Simulation summary

Task: estimate the rigid-ion Morse (force field) result for BaSrTi2O6 [Amm2] (+1.2% biaxial strain in the (001) plane) (remark: doubtful).
Answer: average volume per atom 12.7 Å³/atom

Q: What does DFT (PBEsol) give for tetragonal BaCaTi2O6 [P4/mmm]?
A: The average volume per atom is 12.0 Å³/atom.

Task: estimate the PET-MAD-S 1.6 (machine-learned potential) result for monoclinic ordered Mg0.5Zn0.5O [Cm].
Answer: average volume per atom 11.8 Å³/atom

Q: What does optB88-vdW give for monoclinic LiAgO [C2/c] (P = 2.5 GPa)?
A: The average volume per atom is 13.0 Å³/atom.

Q: What does DFT (PBEsol) give for hexagonal close-packed Pd (-2% (10-10) biaxial strain)?
A: The average volume per atom is 14.4 Å³/atom.
Experimentally, unstrained Pd (Fm-3m) has a volume of 14.75 Å³/atom (diffraction).

Q: What does DFT (PBEsol) give for WReO6 [P4/mmm] (at 9 GPa)?
A: The average volume per atom is 13.1 Å³/atom.

Task: estimate the SevenNet-l3i5 (machine-learned potential) result for orthorhombic TiTaO4 [Cmmm].
Answer: average volume per atom 11.5 Å³/atom

Task: estimate the PET-MAD-S 1.6 (machine-learned potential) result for Co3NiSi4 [R3] (-1.2% uniaxial strain along [0001]).
Answer: average volume per atom 10.5 Å³/atom

Task: estimate the CHGNet 0.3.0 (machine-learned potential) result for BaMnWHfO6 [F-43m].
Answer: average volume per atom 13.7 Å³/atom

Q: What does PET-OMat-S+D3(BJ) (machine-learned potential) give for monoclinic Lu2GaAlO6 [Cm]?
A: The average volume per atom is 11.7 Å³/atom.

Task: estimate the PET-OMat-S (machine-learned potential) result for tetragonal LiZnPO4 [I-4].
Answer: average volume per atom 12.3 Å³/atom
In experiments on LiZnPO4 (Cc), the volume is 12.02 Å³/atom (diffraction).

Q: What does SCAN give for monoclinic Pb2SO5 [C2/m]?
A: The average volume per atom is 15.3 Å³/atom.
Experiment gives it a volume of 15.61 Å³/atom (diffraction).

Task: estimate the optB88-vdW result for rhombohedral Li2NbBiO6 [R3] (+1.5% (0001) biaxial strain).
Answer: average volume per atom 12.5 Å³/atom

Task: estimate the MS2 result for rhombohedral PbSnSe2 [R-3m].
Answer: average volume per atom 27.6 Å³/atom

Task: estimate the r²SCAN+rVV10 result for gamma-GeTe [Pnma].
Answer: average volume per atom 27.0 Å³/atom
Experimentally, GeTe (Fm-3m) has a volume of 27.27 Å³/atom (diffraction).

Q: What does PET-OMat-S (machine-learned potential) give for trigonal In2GaAsSb2 [P3m1]?
A: The average volume per atom is 32.0 Å³/atom.

Q: What does Stillinger-Weber (force field) give for orthorhombic CdZnSeTe [Ima2]?
A: The average volume per atom is 28.0 Å³/atom.

Q: What does SevenNet-l3i5 (machine-learned potential) give for YLuTa2O8 [P2]?
A: The average volume per atom is 12.6 Å³/atom.

Q: What does DFT (PBEsol) give for tetragonal ordered Hf0.25Zr0.75O2 [I-42m]?
A: The average volume per atom is 11.1 Å³/atom.

Task: estimate the DFT (r2SCAN) result for ZrTiGe2Si2 [P2] (+0.5% biaxial strain in the (001) plane).
Answer: average volume per atom 16.3 Å³/atom

Task: estimate the DFT (PBE) result for orthorhombic AgCuAu2Sn2 [Immm] (-1% (010) biaxial strain).
Answer: average volume per atom 19.7 Å³/atom

Task: estimate the DFT (PBEsol) result for TaWAs2 [Pmm2] (-1.5% uniaxial strain along [001]).
Answer: average volume per atom 16.4 Å³/atom

Q: What does PW91 give for orthorhombic W5Nb [Cmmm]?
A: The average volume per atom is 16.5 Å³/atom.

Q: What does DFT (PBEsol) give for monoclinic Zr2TiGeO8 [Cm] (P = 10 GPa)?
A: The average volume per atom is 12.3 Å³/atom.

Q: What does DFT (PBE) give for hexagonal PbGe [P6_3mc]?
A: The average volume per atom is 33.6 Å³/atom.

Q: What does DFT (PBE) give for orthorhombic Au3Ag3Sn2 [Amm2] (-1.2% (001) biaxial strain)?
A: The average volume per atom is 19.4 Å³/atom.

Q: What does MACE-MPA-0 (machine-learned potential) give for ZnGeSi2N4 [I-4] (at 1.5 GPa)?
A: The average volume per atom is 11.5 Å³/atom.

Q: What does DFT (PBEsol) give for cubic MnTe [Fm-3m]?
A: The average volume per atom is 23.5 Å³/atom.
As measured, MnTe (P63/mmc) has a volume of 24.89 Å³/atom (diffraction).

Task: estimate the DFT (PBEsol) result for orthorhombic BaFe2P2I2 [Immm] (+1% axial strain in the [100] direction).
Answer: average volume per atom 25.8 Å³/atom

Q: What does SevenNet-l3i5+D3(BJ) (machine-learned potential) give for rock-salt ZnO (+1% axial strain in the [110] direction)?
A: The average volume per atom is 10.0 Å³/atom.
In experiments on unstrained ZnO (P63mc), the volume is 11.80 Å³/atom (diffraction).

Q: What does DFT (PBEsol) give for orthorhombic SrTaSn2Si2 [Amm2]?
A: The average volume per atom is 22.5 Å³/atom.

Task: estimate the SevenNet-l3i5 (machine-learned potential) result for W2N [I41/amd].
Answer: average volume per atom 12.3 Å³/atom